{"compound": "TaMn2Pt9", "space_group": "P4/mmm, #123", "method": "r²SCAN", "heat of formation [eV per atom]": -0.62}
{"compound": "Fe3PbGe2", "space_group": "Cmmm, #65", "method": "r²SCAN", "heat of formation [eV per atom]": 0.14}
{"compound": "IrIn2", "space_group": "Fm-3m, #225", "method": "r²SCAN", "heat of formation [eV per atom]": -0.28}
{"compound": "Nb2AlC MAX phase", "method": "r²SCAN", "heat of formation [eV per atom]": -0.60}
{"compound": "ordered Cd0.2Zn0.8Se", "space_group": "I-4m2, #119", "method": "HSE06+D3", "heat of formation [eV per atom]": -0.80}
{"compound": "Li6MgI8", "space_group": "Fm-3m", "method": "r²SCAN", "heat of formation [eV per atom]": -1.34}
{"compound": "ScInS3", "space_group": "Cmc2_1, #36", "method": "HSE06+D3", "heat of formation [eV per atom]": -1.42}
{"compound": "KMgSb", "space_group": "P4/nmm, #129", "method": "r2SCAN+rVV10", "heat of formation [eV per atom]": -0.74}
{"compound": "Pd2Se", "space_group": "Pnma, #62", "method": "r²SCAN", "heat of formation [eV per atom]": -0.18}
{"compound": "CaSiTeO6", "space_group": "P312", "method": "SCAN", "heat of formation [eV per atom]": -2.33}
{"compound": "LiPrS2", "space_group": "R-3m, #166", "method": "r²SCAN", "heat of formation [eV per atom]": -2.02}
{"compound": "chromium tritelluride", "space_group": "P2_1/c, #14", "method": "r²SCAN", "heat of formation [eV per atom]": -0.29}
{"compound": "Zr5Bi", "space_group": "Cmmm, #65", "method": "r²SCAN", "heat of formation [eV per atom]": -0.16}
{"compound": "MnAl2Si", "space_group": "P42/mnm", "method": "r²SCAN", "heat of formation [eV per atom]": -0.15}
{"compound": "Be2SnGeAs4", "space_group": "I-4, #82", "method": "HSE06", "heat of formation [eV per atom]": -0.24}
{"compound": "Ba3Ti4O9", "space_group": "C2", "method": "r2SCAN+U", "heat of formation [eV per atom]": -3.14}
{"compound": "Sr3Al2As4", "space_group": "C2/c, #15", "method": "r2SCAN+rVV10", "heat of formation [eV per atom]": -1.17}
{"compound": "Mg2NbN3", "space_group": "P2_1/c, #14", "method": "r²SCAN", "heat of formation [eV per atom]": -1.23}
{"compound": "Heusler ScAg2In", "method": "r2SCAN+rVV10", "heat of formation [eV per atom]": -0.34}
{"compound": "Zr3Tc2Zn", "space_group": "P4/mmm, #123", "method": "r²SCAN", "heat of formation [eV per atom]": -0.42}
{"compound": "corundum-type V2O3", "space_group": "R-3c", "experiment": "formation enthalpy = -290 kcal/mol, or -2.52 eV/atom (298 K)", "method": "r²SCAN", "heat of formation [eV per atom]": -2.65}
{"compound": "NdNiC", "space_group": "P4_2/mmc, #131", "method": "r²SCAN", "heat of formation [eV per atom]": -0.36}
{"compound": "ScZr2N3", "space_group": "P-3m1, #164", "method": "r²SCAN", "heat of formation [eV per atom]": -2.04}
{"compound": "Mg4Mo2O9", "space_group": "C2/c", "method": "r2SCAN+U", "heat of formation [eV per atom]": -2.55}
{"compound": "SrCuTeF", "space_group": "P4/nmm, #129", "method": "r²SCAN", "heat of formation [eV per atom]": -2.12}
{"compound": "Hf3SiO8", "space_group": "C2, #5", "method": "r²SCAN", "heat of formation [eV per atom]": -3.57}
{"compound": "beta-Si3N4", "space_group": "P63/m", "experiment": "formation enthalpy = -1.226 eV/atom (powder, 298.15 K, fluorine combustion calorimetry)", "method": "r2SCAN+rVV10", "heat of formation [eV per atom]": -1.34}
{"compound": "ordered Ba0.75Sr0.25I2", "space_group": "I4/mmm, #139", "method": "r²SCAN", "heat of formation [eV per atom]": -2.03}
{"compound": "Ba3WN3", "space_group": "P63/m", "method": "r²SCAN", "heat of formation [eV per atom]": -0.94}
{"compound": "CaGeTe2", "space_group": "Pm", "method": "r2SCAN+rVV10", "heat of formation [eV per atom]": -0.95}
{"compound": "Ga2Al4O8(O2)", "space_group": "Pnnm", "method": "r²SCAN", "heat of formation [eV per atom]": -2.61}
{"compound": "MnFeSn4", "space_group": "I422", "method": "r²SCAN", "heat of formation [eV per atom]": 0.07}